First-principles data

Ti₄AlSnC₂ in P6̄m2, fixed Ti₄AlGeC₂ cell by LDA → near-Fermi-level density of states (DOS, window half-width ≈ 0.2 eV) 0.314 states/eV per atom
PtNi₃Si₄ in Cmc2₁, shear strain of +0.75% between the [100] and [010] directions by GFN1-xTB (tight binding) (remark: doubtful: it relaxed to a cell whose proportions differ from the given one's by over 8%) → total energy per atom referenced to zero strain 0.046 meV per atom, shear stress τ 0.156 GPa
MnNbO3 in R-3c by PBEsol+DMFT → max. long-lived d moment (PM state) 4.827 Bohr magnetons, largest equal-time local magnetic moment of any d shell 4.846 Bohr magnetons
Hf2ZrTiSe8 in P2 by rev-vdW-DF2 → near-Fermi-level density of states (DOS, window half-width ≈ 0.4 eV) 0.237 states/eV per atom
Zr₄Pd₃Au in Pm by MACE-MPA-0 (machine-learned potential) → bulk elastic modulus 111 GPa
MnFeZn₂ in I4/mmm, at a pressure of 3 GPa by SevenNet-l3i5 (machine-learned potential) → Voigt–Reuss–Hill shear modulus 51.61 GPa, E_Hill 140.1 GPa, c11 193.5 GPa, c12 138.0 GPa, c13 148.7 GPa, c33 219.3 GPa
BTe₃O₃F₁₅ in P6₃/m by HSE06+D3 → unit-cell parameter a 9.166 Å, c-axis lattice parameter 9.033 Å, density 3.672 g cm⁻³, mean nearest-neighbour distance 1.747 Å, minimum first-shell coordination distance d_min of Te 1.829 Å, maximum first-shell Te–neighbour separation r_max 1.877 Å; vs measured: a = 9.218, c = 9.207 Å (diffraction)
CaFe2C2 in I4/mmm, at 2 GPa by LDA → near-Fermi-level density of states (DOS, window half-width ≈ 0.2 eV) 0.531 states/eV per atom